Simulation summary

Task: estimate the r²SCAN+rVV10 result for ZrTe<sub>5</sub> (zirconium pentatelluride) (space group Cm) (remark: without LO-TO splitting).
Answer: top optical phonon 220 cm-1
Experiment gives ZrTe5 (Cmcm) a highest zone-centre phonon of 235 cm⁻¹ (film, Raman).

Q: What does r²SCAN+rVV10 give for SrYAuTe<sub>2</sub>Se (space group Cmcm) (remark: has imaginary modes; without LO-TO splitting)?
A: The top optical phonon is 173 cm-1.

Q: What does r²SCAN+rVV10 give for MnGaSn<sub>2</sub>S<sub>5</sub> (space group Cmc2<sub>1</sub>) (remark: without LO-TO splitting)?
A: The top optical phonon is 378 cm-1.

Q: What does r2SCAN meta-GGA give for HfOS (hafnium oxysulfide) (space group P2<sub>1</sub>3) (remark: without LO-TO splitting)?
A: The top optical phonon is 597 cm-1.

Q: What does r2SCAN meta-GGA give for smithsonite (zinc carbonate) (space group R-3c) (remark: without LO-TO splitting)?
A: The top optical phonon is 1417 cm-1.
As measured, it has a highest zone-centre phonon of 1408 cm⁻¹ (powder, Raman).

Q: What does r2SCAN meta-GGA give for MgCuAs (space group P4/nmm) (remark: without LO-TO splitting)?
A: The top optical phonon is 259 cm-1.

Q: What does r2SCAN meta-GGA give for CaBi<sub>2</sub>SnO<sub>6</sub> (space group R3) (remark: without LO-TO splitting)?
A: The top optical phonon is 621 cm-1.

Q: What does r²SCAN+rVV10 give for MgSnAsP (space group Cc) (remark: without LO-TO splitting)?
A: The top optical phonon is 357 cm-1.